DFT results

formula & space group & experimental value & method & remark & result \\
\hline
Cu$_2$Ti & No. 227 & - & SOGGA11 & without LO-TO splitting & ω$_{max}$(Γ) 321 cm^-1 \\
InAu$_3$ & No. 59 & volume 17.98 Å³/atom (diffraction) & r²SCAN+SOC & - & average volume per atom 18.2 Å^3/atom \\